Simulation summary

| Crystal | Symmetry | Case | Method | Remark | Result | measured |
|---|---|---|---|---|---|---|
| Ca2ScNbO6 | P4/mmm | on the lattice of Sr2ScNbO6 | rSCAN | - | theoretical direct band gap 1.752 eV | - |
| MgCdZn4O6 | Cm | - | vdW-DF2 | - | direction-averaged hole mass m_h (harmonic mean) 0.631 m₀ | - |
| NiCoB2 | P21/m | - | GGA-PBEsol | - | density of electronic states g(E) within roughly 0.2 eV on either side of the Fermi level 0.462 states/eV per atom | - |
| ordered In₀.₂₅Ga₀.₇₅Se | Cm | uniaxially strained by +1.5% along [100] | HSE06@PBE | - | theoretical direct band gap 1.345 eV | - |
| NbRuSr₂O₆ | P4/mmm | - | SevenNet-0 (machine-learned potential) | - | Voigt–Reuss–Hill shear modulus 62.88 GPa; modulus of elasticity (Hill average) 166.5 GPa; c11 245.6 GPa; c12 139.6 GPa; c13 101.8 GPa; c33 245.1 GPa | - |
| Mn₃Pr₂Ge₄ | P2₁/c | - | GGA-PBE | - | lattice parameter along the a axis 7.133 Å; unit-cell edge length b 7.198 Å; cell length c 7.220 Å; angle β between the conventional lattice vectors a and c 111.0 deg | - |
| AlGa₂ScO₆ | R3 | -2.25% biaxial strain parallel to (0001) | GGA-PBEsol | - | strain energy 15.16 meV/atom; mean in-plane stress σ_∥ (positive = tensile) -10.89 GPa | - |
| A-type Gd₂O₃ | - | - | MS2 | - | total magnetic moment per atom 2.8 μB/atom | - |
| zincblende CdTe | - | uniaxially strained by +0.5% along [111] | MACE-MPA-0+D3(BJ) (machine-learned potential) | - | atomic volume 35 Å³/atom | unstrained CdTe (F-43m): volume 34.01 Å³/atom (diffraction) |
| ordered MnHf₀.₅Ti₀.₅O₃ | R3 | - | SevenNet-l3i5 (machine-learned potential) | - | c44 62.22 GPa; Poisson's ratio from the Hill-averaged bulk and shear moduli 0.328; v_L (polycrystal) 6.385 km/s; aggregate shear-wave velocity V_S 3.234 km/s; θ_D^el 475.4 K | - |
| MnCaLi₃N₃ | R3̄ | - | r²SCAN | - | electron effective mass m* 1.66 m₀ | - |
| RhO₂ | - | two-dimensional structure, in-plane strain: -1%, biaxial | GGA-PBE | - | softest optical mode frequency at q = 0 (negative if unstable) 456.4 cm⁻¹ | - |
| HfPbO₂S | P4/mmm | under an applied pressure of 12 GPa | PET-OMat-S (machine-learned potential) | - | atomic volume 16 Å³/atom | - |
| CsPbBr3 | Amm2 | -1.2% uniaxial strain along [010] | HSE06@PBE | - | theoretical band gap 2.3 eV | - |
| ordered BaHg₀.₅Mg₀.₅O₂ | P4/mmm | - | PET-OMat-S (machine-learned potential) | - | softest optical mode frequency at q = 0 (negative if unstable) -25.19 cm⁻¹ | - |
| TiSiO₄ | P2 | - | r²SCAN | doubtful | electron effective mass m* 6.26 m₀ | - |
| TaMoS2Se2 | P-6m2 | +2.4% biaxial strain in the (0001) plane | LDA | - | density of electronic states g(E) within roughly 0.2 eV on either side of the Fermi level 0.436 states/eV per atom; strain energy 15.87 meV/atom; mean in-plane stress σ_∥ (positive = tensile) 5.563 GPa | - |
| WHfN₂ | P6̄m2 | - | r²SCAN | - | density of electronic states g(E) within roughly 0.2 eV on either side of the Fermi level 0.192 states/eV per atom; average electron speed at the Fermi level 2.864 10⁵ m/s | - |
| L12 Pd₃Mn | Pm3̄m | - | r²SCAN | - | density of electronic states g(E) within roughly 0.2 eV on either side of the Fermi level 0.780 states/eV per atom; average electron speed at the Fermi level 3.986 10⁵ m/s; degree of spin polarisation around E_F -35.06 %; largest local spin magnetic moment μ_spin 4.180 μ_B | Pd3Mn (I4/mmm): ordered moment 4 μB (powder, for Mn, neutron diffraction) |
| Rh₃DyC | Pm3̄m | - | GGA-PBEsol | - | density of electronic states g(E) within roughly 0.2 eV on either side of the Fermi level 1.924 states/eV per atom; degree of spin polarisation around E_F -89.62 %; largest local spin magnetic moment μ_spin 4.832 μ_B | - |
| Co₄TmBaO₇ | Cc | - | PBE+U | - | lattice parameter along the a axis 6.314 Å; unit-cell edge length b 10.89 Å; cell length c 10.32 Å; angle β between the conventional lattice vectors a and c 90.90 deg | - |
| TaMo3 | R-3m | - | MACE-MPA-0 (machine-learned potential) | - | formation energy from the elements -0.1 eV/atom | - |
| Sc₂Ge₂O₅ | P3̄m1 | - | HSEsol | - | theoretical band gap 1.7 eV | - |
| TaTi₂YO₈ | I4̄m2 | - | r²SCAN+rVV10 | - | theoretical band gap 3.1 eV | - |